Computed values

MgO (space group Fm-3m) by HSE06+D3 (remark: without LO-TO splitting) → highest phonon wavenumber at q = 0 (without LO–TO splitting) 428 cm^-1 [observed: highest zone-centre phonon = 396 cm⁻¹ (rocksalt, single crystal, 300 K, infrared spectroscopic ellipsometry)]
wurtzite indium nitride (space group P63mc) by DFT (PBEsol) (remark: without LO-TO splitting) → highest phonon wavenumber at q = 0 (without LO–TO splitting) 562 cm^-1 [observed: InN (F-43m): highest zone-centre phonon = 457 cm⁻¹ (film, Raman scattering)]
scheelite-type barium molybdate (space group I41/a) by BLYP (remark: without LO-TO splitting) → highest phonon wavenumber at q = 0 (without LO–TO splitting) 857 cm^-1 [observed: highest zone-centre phonon = 892 cm⁻¹ (spontaneous Raman)]
ilmenite-type nickel titanate by optB88-vdW (remark: without LO-TO splitting) → highest phonon wavenumber at q = 0 (without LO–TO splitting) 655 cm^-1 [observed: highest zone-centre phonon = 705 cm⁻¹ (powder, Raman spectroscopy)]
rock-salt lead sulfide by OFR2 (remark: without LO-TO splitting) → highest phonon wavenumber at q = 0 (without LO–TO splitting) 66 cm^-1 [observed: highest zone-centre phonon = 65.04 cm⁻¹ (300 K, zone-centre TO phonon)]
zinc-blende GaP (space group F-43m) by HSE06 hybrid DFT (remark: without LO-TO splitting) → highest phonon wavenumber at q = 0 (without LO–TO splitting) 362 cm^-1 [observed: highest zone-centre phonon = 365 cm⁻¹ (zincblende, quoted experimental phonon frequency)]
cesium tin(IV) iodide (Cs2SnI6) (space group Fm-3m) by r2SCAN+rVV10, harmonic (remark: without LO-TO splitting) → highest phonon wavenumber at q = 0 (without LO–TO splitting) 162 cm^-1
inverse spinel nickel ferrite (space group Imma) by r2SCAN+U (remark: without LO-TO splitting) → highest phonon wavenumber at q = 0 (without LO–TO splitting) 701 cm^-1 [observed: NiFe2O4 (spinel, Fd-3m): highest zone-centre phonon = 700 cm⁻¹ (powder, Raman)]
manganese bismuth telluride (Bi2MnTe4) (space group R-3m) by optB88-vdW (remark: without LO-TO splitting) → highest phonon wavenumber at q = 0 (without LO–TO splitting) 145 cm^-1
indium monotelluride-II by r2SCAN+rVV10, harmonic (remark: without LO-TO splitting) → highest phonon wavenumber at q = 0 (without LO–TO splitting) 87 cm^-1
zircon-type scandium phosphate (space group I41/amd) by r2SCAN+D4 (remark: without LO-TO splitting) → highest phonon wavenumber at q = 0 (without LO–TO splitting) 1088 cm^-1
2H-tungsten diselenide by RPBE (remark: it relaxed far from the starting structure; without LO-TO splitting) → highest phonon wavenumber at q = 0 (without LO–TO splitting) 294 cm^-1 [observed: highest zone-centre phonon = 310 cm⁻¹ (resonant Raman scattering)]
GdFeO3 (space group Pnma) by HSEsol (remark: without LO-TO splitting) → highest phonon wavenumber at q = 0 (without LO–TO splitting) 682 cm^-1 [observed: highest zone-centre phonon = 640.5 cm⁻¹ (powder, 80 K, Raman)]
chalcopyrite silver gallium sulfide by vdW-DF-cx (remark: without LO-TO splitting) → highest phonon wavenumber at q = 0 (without LO–TO splitting) 351 cm^-1 [observed: highest zone-centre phonon = 368.3 cm⁻¹ (E(TO) mode)]
FePS3 (space group C2/m) by revPBE (remark: without LO-TO splitting) → highest phonon wavenumber at q = 0 (without LO–TO splitting) 547 cm^-1 [observed: highest zone-centre phonon = 579 cm⁻¹ (single crystal, 295 K, Raman)]
Cs2AgBiBr6 (space group Fm-3m) by r2SCAN+D3 (remark: without LO-TO splitting) → highest phonon wavenumber at q = 0 (without LO–TO splitting) 180 cm^-1 [observed: highest zone-centre phonon = 175 cm⁻¹ (single crystal, Raman spectroscopy at 532 nm)]